Simulation summary

Na5Cl4Br [C2/m], K substituting for Na (site 3 of 3), 1 in 15 / r2SCAN / substitution energy -0.03 eV
B2 rhodium aluminide [Pm-3m], Fe-on-Rh substitution (Fe(Rh)), substitution level 1/16 / PBE / density of states within about 0.4 eV of the Fermi level 0.264 states/eV per atom
wurtzite cadmium(II) sulfide, (10-10) face, 7.3 Å slab / PBE / ionization potential 5.95 eV [experimental value: CdS (P63mc): ionisation energy = 7.26 eV (photoemission)]
GaBi [P4/nmm], (001) surface, 4.7 Å film / SCAN / computed band gap 0.00 eV